tetragonal Tb5GeTe4 (I4/m)
functional: r2SCAN+rVV10, harmonic
ω_min at cell-doubling q-points (r2SCAN, negative if imaginary): 35 cm⁻¹
r2SCAN frequency of the highest-lying Γ phonon before the LO-TO correction: 201 cm⁻¹
min ω_opt(Γ) (r2SCAN, < 0 if imaginary): 51 cm⁻¹
average phonon frequency (r2SCAN): 110 cm⁻¹
r2SCAN zero-point vibrational energy: 20.4 meV atom⁻¹
first phonon band gap edge ratio from r2SCAN (upper/lower, 1 when there is no gap): 1.13

zincospiroffite (Zn2Te3O8)
functional: r2SCAN+rVV10, harmonic
ω_min at cell-doubling q-points (r2SCAN, negative if imaginary): 25 cm⁻¹
r2SCAN frequency of the highest-lying Γ phonon before the LO-TO correction: 755 cm⁻¹
min ω_opt(Γ) (r2SCAN, < 0 if imaginary): 50 cm⁻¹
average phonon frequency (r2SCAN): 333 cm⁻¹
r2SCAN zero-point vibrational energy: 61.9 meV atom⁻¹
first phonon band gap edge ratio from r2SCAN (upper/lower, 1 when there is no gap): 1.03

cubic PbPtTe (P213)
functional: r2SCAN+rVV10, harmonic
ω_min at cell-doubling q-points (r2SCAN, negative if imaginary): 42 cm⁻¹
r2SCAN frequency of the highest-lying Γ phonon before the LO-TO correction: 166 cm⁻¹
min ω_opt(Γ) (r2SCAN, < 0 if imaginary): 58 cm⁻¹
average phonon frequency (r2SCAN): 111 cm⁻¹
r2SCAN zero-point vibrational energy: 20.7 meV atom⁻¹
first phonon band gap edge ratio from r2SCAN (upper/lower, 1 when there is no gap): 1.09

monoclinic ordered AgTe0.5S1.5 (Cc)
functional: r2SCAN+rVV10, harmonic
ω_min at cell-doubling q-points (r2SCAN, negative if imaginary): 25 cm⁻¹
r2SCAN frequency of the highest-lying Γ phonon before the LO-TO correction: 360 cm⁻¹
min ω_opt(Γ) (r2SCAN, < 0 if imaginary): 37 cm⁻¹
average phonon frequency (r2SCAN): 153 cm⁻¹
r2SCAN zero-point vibrational energy: 28.4 meV atom⁻¹
first phonon band gap edge ratio from r2SCAN (upper/lower, 1 when there is no gap): 1.24

Y5SbTe4 (I4/mmm)
functional: r2SCAN+rVV10, harmonic
ω_min at cell-doubling q-points (r2SCAN, negative if imaginary): 18 cm⁻¹
r2SCAN frequency of the highest-lying Γ phonon before the LO-TO correction: 200 cm⁻¹
min ω_opt(Γ) (r2SCAN, < 0 if imaginary): 33 cm⁻¹
average phonon frequency (r2SCAN): 116 cm⁻¹
r2SCAN zero-point vibrational energy: 21.5 meV atom⁻¹
first phonon band gap edge ratio from r2SCAN (upper/lower, 1 when there is no gap): 1

rhombohedral GaAlSbAs (R3m)
functional: r2SCAN+rVV10, harmonic
ω_min at cell-doubling q-points (r2SCAN, negative if imaginary): 45 cm⁻¹
r2SCAN frequency of the highest-lying Γ phonon before the LO-TO correction: 364 cm⁻¹
min ω_opt(Γ) (r2SCAN, < 0 if imaginary): 55 cm⁻¹
average phonon frequency (r2SCAN): 190 cm⁻¹
r2SCAN zero-point vibrational energy: 35.3 meV atom⁻¹
first phonon band gap edge ratio from r2SCAN (upper/lower, 1 when there is no gap): 1.37

monoclinic Rb2In2As2O (C2/m)
functional: r2SCAN+rVV10, harmonic
ω_min at cell-doubling q-points (r2SCAN, negative if imaginary): 28 cm⁻¹
r2SCAN frequency of the highest-lying Γ phonon before the LO-TO correction: 591 cm⁻¹
min ω_opt(Γ) (r2SCAN, < 0 if imaginary): 64 cm⁻¹
average phonon frequency (r2SCAN): 143 cm⁻¹
r2SCAN zero-point vibrational energy: 26.6 meV atom⁻¹
upper-to-lower edge frequency ratio of the lowest phonon band gap from dispersion-corrected r2SCAN (1 if no gap): 2.53

hexagonal Li3Zn2Sn4 (P63/mmc)
functional: r2SCAN+rVV10, harmonic
ω_min at cell-doubling q-points (r2SCAN, negative if imaginary): 16 cm⁻¹
r2SCAN frequency of the highest-lying Γ phonon before the LO-TO correction: 295 cm⁻¹
min ω_opt(Γ) (r2SCAN, < 0 if imaginary): 29 cm⁻¹
average phonon frequency (r2SCAN): 163 cm⁻¹
r2SCAN zero-point vibrational energy: 30.2 meV atom⁻¹
first phonon band gap edge ratio from r2SCAN (upper/lower, 1 when there is no gap): 1.14

hexagonal Ba3Zn2Ga4 (P-6m2)
functional: r2SCAN+rVV10, harmonic
ω_min at cell-doubling q-points (r2SCAN, negative if imaginary): 8 cm⁻¹
r2SCAN frequency of the highest-lying Γ phonon before the LO-TO correction: 208 cm⁻¹
min ω_opt(Γ) (r2SCAN, < 0 if imaginary): 17 cm⁻¹
average phonon frequency (r2SCAN): 106 cm⁻¹
r2SCAN zero-point vibrational energy: 19.6 meV atom⁻¹
first phonon band gap edge ratio from r2SCAN (upper/lower, 1 when there is no gap): 1

tetragonal Ag2MgSiSe4 (I-42m)
functional: r2SCAN+rVV10, harmonic
ω_min at cell-doubling q-points (r2SCAN, negative if imaginary): 18 cm⁻¹
r2SCAN frequency of the highest-lying Γ phonon before the LO-TO correction: 415 cm⁻¹
min ω_opt(Γ) (r2SCAN, < 0 if imaginary): 35 cm⁻¹
average phonon frequency (r2SCAN): 166 cm⁻¹
r2SCAN zero-point vibrational energy: 30.9 meV atom⁻¹
first phonon band gap edge ratio from r2SCAN (upper/lower, 1 when there is no gap): 1.1

ZnTe
functional: r2SCAN+rVV10, harmonic
ω_min at cell-doubling q-points (r2SCAN, negative if imaginary): 42 cm⁻¹
r2SCAN frequency of the highest-lying Γ phonon before the LO-TO correction: 181 cm⁻¹
min ω_opt(Γ) (r2SCAN, < 0 if imaginary): 181 cm⁻¹
average phonon frequency (r2SCAN): 129 cm⁻¹
r2SCAN zero-point vibrational energy: 24.0 meV atom⁻¹
first phonon band gap edge ratio from r2SCAN (upper/lower, 1 when there is no gap): 1.13
expt.: highest zone-centre phonon 176.8 cm⁻¹ (inelastic neutron scattering at room temperature)

rhombohedral ordered ZnTe0.25Se0.75 (R3m)
functional: r2SCAN+rVV10, harmonic
ω_min at cell-doubling q-points (r2SCAN, negative if imaginary): 24 cm⁻¹
r2SCAN frequency of the highest-lying Γ phonon before the LO-TO correction: 239 cm⁻¹
min ω_opt(Γ) (r2SCAN, < 0 if imaginary): 38 cm⁻¹
average phonon frequency (r2SCAN): 148 cm⁻¹
r2SCAN zero-point vibrational energy: 27.5 meV atom⁻¹
first phonon band gap edge ratio from r2SCAN (upper/lower, 1 when there is no gap): 1

Sc5SiTe4 (I4/m)
functional: r2SCAN+rVV10, harmonic
ω_min at cell-doubling q-points (r2SCAN, negative if imaginary): 51 cm⁻¹
r2SCAN frequency of the highest-lying Γ phonon before the LO-TO correction: 380 cm⁻¹
min ω_opt(Γ) (r2SCAN, < 0 if imaginary): 70 cm⁻¹
average phonon frequency (r2SCAN): 162 cm⁻¹
r2SCAN zero-point vibrational energy: 30.0 meV atom⁻¹
first phonon band gap edge ratio from r2SCAN (upper/lower, 1 when there is no gap): 1.16

monoclinic AgCuGa2Te2Se2 (C2)
functional: r2SCAN+rVV10, harmonic
ω_min at cell-doubling q-points (r2SCAN, negative if imaginary): 32 cm⁻¹
r2SCAN frequency of the highest-lying Γ phonon before the LO-TO correction: 231 cm⁻¹
min ω_opt(Γ) (r2SCAN, < 0 if imaginary): 36 cm⁻¹
average phonon frequency (r2SCAN): 135 cm⁻¹
r2SCAN zero-point vibrational energy: 25.0 meV atom⁻¹
first phonon band gap edge ratio from r2SCAN (upper/lower, 1 when there is no gap): 1.12

orthorhombic Cu3GaTe4 (Pmn21)
functional: r2SCAN+rVV10, harmonic
ω_min at cell-doubling q-points (r2SCAN, negative if imaginary): 30 cm⁻¹
r2SCAN frequency of the highest-lying Γ phonon before the LO-TO correction: 204 cm⁻¹
min ω_opt(Γ) (r2SCAN, < 0 if imaginary): 44 cm⁻¹
average phonon frequency (r2SCAN): 132 cm⁻¹
r2SCAN zero-point vibrational energy: 24.6 meV atom⁻¹
first phonon band gap edge ratio from r2SCAN (upper/lower, 1 when there is no gap): 1.17

monoclinic Ag2HgGeTeS3 (Cm)
functional: r2SCAN+rVV10, harmonic
ω_min at cell-doubling q-points (r2SCAN, negative if imaginary): 18 cm⁻¹
r2SCAN frequency of the highest-lying Γ phonon before the LO-TO correction: 377 cm⁻¹
min ω_opt(Γ) (r2SCAN, < 0 if imaginary): 15 cm⁻¹
average phonon frequency (r2SCAN): 155 cm⁻¹
r2SCAN zero-point vibrational energy: 28.8 meV atom⁻¹
first phonon band gap edge ratio from r2SCAN (upper/lower, 1 when there is no gap): 1.08